Computed values

Li3Sb17S27 in #1, (1 0 -1) facet / r2SCAN+rVV10 (remark: perhaps lowered by a distortion) / surface energy γ: 0.36 J/m2
Bi2ZrO5 in #62 / G0W0 with spin-orbit coupling / calculated VBM–CBM gap: 2.30 eV
TaCoSi in #62, (2 1 0) facet, spin-paired calculation / r²SCAN / vacuum work function: 4.66 eV
Pt2InSn2 in #194 / r²SCAN / ρ_calc: 11.47 g/cm3 / decomposition energy ΔEd (compound minus competing phases): 28 meV/atom / cohesive energy: 4.61 eV atom⁻¹ / density of states at the Fermi energy: 0.34 per eV per atom
AgGe2Te3 in #164, neutral germanium-site vacancy (V_Ge), Ge-rich / r2SCAN+rVV10 / formation energy E_f: 0.47 eV
Ti2SiC MAX phase, dilute Cl impurity / r²SCAN / solution energy of Cl on the C site: 0.98 eV / solution energy of Cl on the C site at saturation: 3.46 eV / relaxation volume of Cl on the C site: 8.2 Å3
Zn3Al2Te6 in R3 / HSE06 / cell volume per atom: 30.6 Å³ per atom
Ca16CoSi7O32 in #1 / r²SCAN / modulus of rigidity: 54 GPa / Young's modulus E: 140 GPa
FeCo7 in #187 / r²SCAN / net magnetization: 1.88 μ_B/atom
iron mononitride in #216 / r²SCAN / net magnetization: 0.00 μ_B/atom
NbBO4 in I41/amd, (101) surface / PET-MAD, on structures that it relaxed and DFT didn't (remark: on (101), C next to Nb, H to Nb and O) / CH4 dissociation barrier starting from the gas-phase molecule, with energies and relaxed structures from a machine-learned interatomic potential: 1.39 eV / dissociation barrier of adsorbed CH4 (MLIP, on MLIP-relaxed structures): 1.60 eV / transition-state energy for CH4 dissociation (MLIP energies and geometries): 1.39 eV
M'-yttrium tantalate in #13 / r2SCAN+rVV10 / conduction-band density of states effective mass: 2.97 mₑ / valence-band DOS effective mass: 2.42 mₑ / smallest vertical gap to the next band up among states near the conduction band edge: 0.12 eV / electron effective mass in the lightest direction: 1.25 mₑ / electron effective mass in the heaviest direction: 2.49 mₑ / energy separation between the CBM and the opposite-spin conduction band edge: 0.00 eV
Zr5Sn3 in #193 / r²SCAN / compression modulus: 111 GPa
Nd3Rh7Sb4 in #12 / r²SCAN (remark: 4f moments left out) / net magnetization: 0.00 μ_B/atom
YWC2 in Pnma, (001) surface / r²SCAN / vacuum work function: 4.40 eV
Sb2AsS2 in #12 / r2SCAN+rVV10 / cell volume per atom: 24.6 Å³ per atom; vs experimental value: volume 24.04 Å³/atom (diffraction)
GdBiSe3 in #160 / r2SCAN+rVV10, without spin-orbit coupling, averaged at 300 K, over all directions / avg. mh*: 0.89 mₑ
Zr10Al3Sb3 in #189 / PBEsol / cell volume per atom: 21.1 Å³ per atom
L21 Co2ZnGe / r²SCAN / transport spin polarization (negative if minority spins dominate): 0.00 % / smallest principal plasma frequency: 4.64 eV / ωp (maximum over directions): 4.64 eV / ρ × λ: 12.8 10⁻¹⁶ Ω m² / best-axis ρλ product: 12.8 10⁻¹⁶ Ω m² / highest ρλ among the transport axes: 12.8 10⁻¹⁶ Ω m²
Sr3Mg8V(PO4)8 in #147 / PBE0 / calculated minimum vertical gap between the valence and conduction bands: 4.03 eV / ρ_calc: 3.02 g/cm3 / decomposition energy ΔEd (compound minus competing phases): 15 meV/atom
ScWSi in P-62m / r²SCAN (remark: the magnetic order is undecided) / max. atomic moment: 0.34 μ_B / saturation magnetization: 0.13 T / absolute spin polarisation at the Fermi level: 30 % / energy by which FM order is favored over the best competing order: 1 meV per magnetic atom
SbO(AsO4) in P212121 / r²SCAN / net magnetization: 0.00 μ_B/atom
Sc6CoCu5 in Immm / r2SCAN+rVV10 / compression modulus: 98 GPa
Zr4NiZn in #97, (1 0 0) facet, spin-paired calculation / r²SCAN / surface energy γ: 1.84 J/m2
NaSn2Se3 in #12 / r2SCAN+rVV10 / formation energy per atom: -0.68 eV atom⁻¹
ErFeIr in Imma, (103) surface / r²SCAN / surface energy γ: 2.04 J/m2
Ag2CuPO4 in #1 / PBE0 / formation energy per atom: -1.20 eV atom⁻¹
LaMoO4 in #15, (1 1 -1) facet / r2SCAN+U / surface energy γ: 0.86 J/m2
CuZn2GaTe4 in I-42m / the study of doping limits (r2SCAN, against HSE06's band edges) / upper limit of the Fermi level under n-type doping, measured down from the CBM: 0.824 eV / p-type pinning energy relative to the VBM: 0.08 eV
Ag4Ge in #87 / r²SCAN / ρ_calc: 9.66 g/cm3 / decomposition energy ΔEd (compound minus competing phases): 113 meV/atom / cohesive energy: 2.96 eV atom⁻¹ / density of states at the Fermi energy: 0.32 per eV per atom
Ta2WB2 in P4/mbm / r²SCAN / ρ_calc: 15.49 g/cm3 / cohesive energy: 7.98 eV atom⁻¹ / density of states at the Fermi energy: 0.188 per eV per atom
Sc3S2 in #166 / PBEsol / calculated VBM–CBM gap: 0.00 eV